{"formula": "cubic triiron aluminide", "sg": "Fm-3m", "case": "at 5 GPa", "xc": "PBEsol", "lattice constant a [Å]": 5.614, "density [g/cm³]": 7.302, "mean distance to the nearest neighbour [Å]": 2.431, "shortest distance from Al to its first shell of neighbours [Å]": 2.431, "longest distance from Al to its first shell of neighbours [Å]": 2.431, "change in volume [%]": -2.501, "measured": "Fe3Al (Fm-3m) at ambient pressure: a = 5.79 Å (295 K, room-temperature experimental value quoted from earlier work); Fe3Al (DO3, Fm-3m): density 6.72 g/cm³ (listed for Cr-containing Fe3Al (about 5% Cr, minor Mo, Nb, Zr, B))"}
{"formula": "tetragonal Cu2LaSi2", "sg": "I4/mmm", "xc": "r2SCAN", "remark": "doubtful: it includes the strain energy of another functional's geometry", "formation energy [eV/atom]": -0.62}
{"formula": "tetragonal TaZrCN", "sg": "P4/mmm", "case": "+0.8% uniaxial strain along [001]", "xc": "PBEsol", "volume [Å³/atom]": 11.5}
{"formula": "Al3NPAs", "sg": "P3m1", "case": "-1% biaxial strain in the (0001) plane", "xc": "MACE-MPA-0 (machine-learned potential)", "remark": "without LO-TO splitting", "highest zone-center phonon [cm-1]": 654}